Calculated properties

## Y2Co17 in R-3m, Pd substituting for Co (14-fold site), 1 in 34
DFT (PBEsol) results
electronic DOS in a window of about ±0.4 eV centered on the Fermi energy: 1.148 states/eV per atom
degree of spin polarisation around E_F: -63.69 %
cell spin magnetic moment: 49.12 μB
maximum site-projected spin moment: 1.690 μB

## AlC₂Zr₃ MAX phase in P6₃/mmc, Cl incorporated on the C sublattice, 1 out of 12
r2SCAN+D3(BJ)+SOC results
electronic DOS in a window of about ±0.4 eV centered on the Fermi energy: 0.324 states/eV per atom

## CsCl-type iron monoaluminide
MGGAC results
electronic DOS in a window of about ±0.4 eV centered on the Fermi energy: 1.194 states/eV per atom
degree of spin polarisation around E_F: -66.36 %
maximum site-projected spin moment: 2.037 μB
measured: ordered moment = 0 μB (for Fe)

## Co₃Ga₂Y in P6/mmm
DFT (PBEsol) results
electronic DOS in a window of about ±0.4 eV centered on the Fermi energy: 1.008 states/eV per atom
degree of spin polarisation around E_F: -28.56 %
maximum site-projected spin moment: 0.709 μB

## C₆Hf₅Ta in C2/m
HSEsol results
electronic DOS in a window of about ±0.4 eV centered on the Fermi energy: 0.129 states/eV per atom

## C₃Ge₂Si₃ in Pm
PBEsol+D3(BJ) results
electronic DOS in a window of about ±0.4 eV centered on the Fermi energy: 0.176 states/eV per atom

## Al₇AuLa₂ in P4mm, neutral Au vacancy, simulation box of 40 atoms
HSE06 hybrid DFT results
electronic DOS in a window of about ±0.4 eV centered on the Fermi energy: 0.289 states/eV per atom

## HfCoGe in P4/nmm, neutral Co vacancy, 24-atom cell
TPSS results
electronic DOS in a window of about ±0.4 eV centered on the Fermi energy: 0.655 states/eV per atom

## palladium monotelluride (PdTe) in R-3m, neutral H interstitial defect, simulation box of 28 atoms
vdW-DF-cx results
electronic DOS in a window of about ±0.4 eV centered on the Fermi energy: 0.510 states/eV per atom

## BaAu2GaGe in Cmme, Sn substituting for Ga, 1 in 6
DFT (PBEsol) results
electronic DOS in a window of about ±0.4 eV centered on the Fermi energy: 0.478 states/eV per atom

## Pd2Au3Cu in C2/m, neutral Pd vacancy (site 3 of 3), 36-atom cell
r2SCAN meta-GGA results
electronic DOS in a window of about ±0.4 eV centered on the Fermi energy: 0.395 states/eV per atom

## η-Cu₃OTi₃, Ag incorporated on the Cu sublattice (6-fold site), 1 out of 12
DFT (PBEsol) results
electronic DOS in a window of about ±0.4 eV centered on the Fermi energy: 0.868 states/eV per atom

## AlAu₄Ba₂Ge₃ in P-4m2
WC results
electronic DOS in a window of about ±0.4 eV centered on the Fermi energy: 0.441 states/eV per atom

## Zr5Si3N in P63/mcm
r2SCAN meta-GGA results
electronic DOS in a window of about ±0.4 eV centered on the Fermi energy: 0.410 states/eV per atom

## La6SnSb in P4/mmm
HSE03 results
electronic DOS in a window of about ±0.4 eV centered on the Fermi energy: 1.048 states/eV per atom

## TiMo3Se6Te2 in Imm2
r2SCAN+D3(BJ) results
electronic DOS in a window of about ±0.4 eV centered on the Fermi energy: 0.448 states/eV per atom

## Ta2Mo4C3 in C2/m, neutral C vacancy (next to 2 Mo and 4 Ta), 27-atom cell
DFT (PBEsol) results
electronic DOS in a window of about ±0.4 eV centered on the Fermi energy: 0.533 states/eV per atom

## Ba₂CuO₄Zn in P4/mmm, B incorporated on the Zn sublattice, 1 out of 4
HISS results
electronic DOS in a window of about ±0.4 eV centered on the Fermi energy: 0.064 states/eV per atom

## ZrTiSe4 in P2/m, Ge substituting for Se (next to 2 Ti and 1 Zr), 1 in 16
optB86b-vdW results
electronic DOS in a window of about ±0.4 eV centered on the Fermi energy: 0.400 states/eV per atom

## AlCo₂Fe in Fm-3m, Li incorporated on the Co sublattice, x_Li = 25%
DFT (PBEsol) results
electronic DOS in a window of about ±0.4 eV centered on the Fermi energy: 0.501 states/eV per atom
degree of spin polarisation around E_F: -13.66 %
cell spin magnetic moment: 8.004 μB
maximum site-projected spin moment: 2.577 μB

## Te₂V₃ in I4/mmm
r2SCAN+D3(BJ) results
electronic DOS in a window of about ±0.4 eV centered on the Fermi energy: 0.668 states/eV per atom

## Au₂CaGa₄Y in Amm2, neutral Au on the Ca site, simulation box of 32 atoms
DFT (PBEsol) results
electronic DOS in a window of about ±0.4 eV centered on the Fermi energy: 0.317 states/eV per atom

## BiScSe in P4/nmm, neutral O interstitial defect, simulation box of 24 atoms
MS-PBEl results
electronic DOS in a window of about ±0.4 eV centered on the Fermi energy: 0.380 states/eV per atom

## LaNiSb₂ in P4/nmm, Al incorporated on the Ni sublattice, x_Al = 25%
DFT-LDA results
electronic DOS in a window of about ±0.4 eV centered on the Fermi energy: 0.564 states/eV per atom